First-principles data

delta′-NbN (space group P63/mmc), -2% biaxial strain in the (0001) plane by DFT-PBEsol → volume per atom 10 Å³ per atom [experimental value: unstrained NbN (P63/mmc): volume = 10.55 Å³/atom (diffraction)]